Simulation summary

Within r2SCAN+D3(BJ), a nanosheet of InAlS₂Se (space group Cmc2₁) (2-layer) is found to have an energy of cleavage of 0.28 J/m^2.
the LiCu₂Si (1 1 0) surface (space group Fm3̄m) (slab thickness = 4.0 Å) was studied in MACE-MPA-0 (machine-learned potential), where its surface formation energy equals 0.90 J/m^2.
the Rb₂NaZrOF₅ (1 0 0) surface (space group I4mm) (slab thickness = 6.1 Å) was studied in r2SCAN meta-GGA, where its surface formation energy equals 0.38 J/m^2.
Hg₃STe₂ (space group Cm) was studied in r2SCAN meta-GGA, where its theoretical band-gap energy equals 0.00 eV.
V_C⁰ in Ti₂NbCN₂ (space group I4/mmm) (30-atom supercell, elemental reference states) was studied in HSE06 hybrid DFT (remark: doubtful: it includes the strain energy of another functional's geometry), where its E_form equals 0.49 eV.
the CaY₂As₂ (1 0 0) surface (space group P4/mbm) (slab thickness = 11.6 Å) was studied in WC, where its electronic DOS in a window of about ±0.2 eV centered on the Fermi energy equals 0.527 states/eV per atom.
A slab model of the (112̄0) surface of Zr₂WVC₄ (≈8 Å thick, Zr → Ta substitution at the outermost Zr sites) was studied in DFT (PBEsol) (remark: doubtful: the cells may differ in a second way, such as a distortion that only some of them made, so their differences needn't come from the stated change), where its electronic DOS in a window of about ±0.2 eV centered on the Fermi energy equals 0.397 states/eV per atom.
wolframite-type MgMoO4 (space group P2/c) was studied in HSE06 hybrid DFT, where its theoretical largest energy gap near the Fermi level equals 4.092 eV and its theoretical energy separation between the highest filled and lowest empty states equals 4.092 eV. In the lab, MgMoO4 (C2/m) shows an optical gap of 4.97 eV (the energy at which the edge's Urbach tails converge, from 100 to 500 K, by optical absorption, on a single crystal).
K₂NaIrH₆ (space group Fm3̄m) was studied in HISS, where its theoretical minimum direct band gap equals 4.547 eV.
PbGeO₄ (space group Pnc2) was studied in DFT (PBEsol), where its mean atomic volume equals 11.5 Å³/atom.
Ge substituting for O (2-fold site) in BaSi4O9 (space group P-6c2) (1 in 18) was studied in DSH, where its theoretical largest energy gap near the Fermi level equals 4.255 eV and its theoretical energy separation between the highest filled and lowest empty states equals 4.255 eV.
Within DFT-LDA, a nanosheet of GaCl (space group C2/m) (layer number N = 1) is found to have an E_vac − E_VBM of 4.89 eV.
Hg_Cd in stannite Cu₂CdGeSe₄ (space group I4̄2m) (1/5 substitution) was studied in vdW-DF-C09 (remark: doubtful: it includes the strain energy of another functional's geometry), where its substitution energy equals 0.51 eV.
Within r2SCAN+SOC, the HfTa₄C₅ (0 0 1) surface (space group I4/m) (slab thickness = 8.9 Å) (remark: doubtful: it includes the strain energy of another functional's geometry) is found to have a surface formation energy of 1.65 J/m^2.
Within HSE06 hybrid DFT, Sc_La in Sr₂LaTaO₆ (space group P2₁/c) (1/4 substitution) (remark: doubtful: it includes the strain energy of another functional's geometry) is found to have a substitution energy of -0.68 eV.
Within BEEF-vdW, the SrCu₂In₅ (0 0 1) surface (space group C2/m) (slab thickness = 12.1 Å) is found to have a work function φ of 4.32 eV.